Li₅Cl₄Br in I4/mmm, tetragonal, pressure: 16 GPa by PW91 → hole mass (harmonic mean over directions) 0.752 m_e
Mn₂₃Tb₆P in Fm-3m, cubic by GGA-PBE → lattice constant a 12.33 Å
ZnCdTe₂ in P3m1, trigonal, uniaxial [11-20] strain of -1.5% by PET-MAD-S 1.6 (machine-learned potential) → volume 32 Å³ per atom
InCu₂ScO₄ in P-3m1, trigonal by GGA-PBEsol (remark: without LO-TO splitting) → highest zone-center phonon frequency 731 cm⁻¹
RhTe in Fm-3m, cubic by r²SCAN → volume 20 Å³ per atom [lab value: RhTe (P63/mmc): volume 19.51 Å³/atom (diffraction)]
3C-SiC in F-43m, +2.25% biaxial strain in the (110) plane, other dimensions held by GFN1-xTB (tight binding) → energy relative to the unstrained cell 17.41 meV/atom, mean in-plane stress, positive in tension 10.49 GPa
Sn2PF in Pmn21 by optB88-vdW → mean electron effective mass 0.25 electron masses
beta-GaSe, (0001) biaxial strain, ε = -0.8% by HSEsol → computed smallest direct gap 1.843 eV [lab value: unstrained GaSe (P63/mmc): smallest direct gap 1.97 eV (powder, diffuse reflectance)]
PtS2 in P-3m1 by PBE+D3(BJ) (remark: without LO-TO splitting) → highest zone-center phonon frequency 332 cm⁻¹ [lab value: PtS2 (P-3m1): highest zone-centre phonon 343 cm⁻¹ (film, Raman)]
ZrHf₃O₈ in P-4m2, tetragonal by GGA-PBE (remark: doubtful: it includes the strain energy of another functional's geometry) → formation energy -3.4 eV per atom
Cu₃Co₇ in Amm2, orthorhombic, uniaxial [010] strain of +2% by GGA-PBEsol → net magnetic moment 1.1 μB per atom
Ge2VSbTe5 in P3m1, -0.75% biaxial strain in the (0001) plane by DFT-LDA → density of states within about 0.2 eV of the Fermi level 0.460 states/eV per atom, spin polarisation near the Fermi level 93.68 %, largest spin moment on one atom 1.978 μB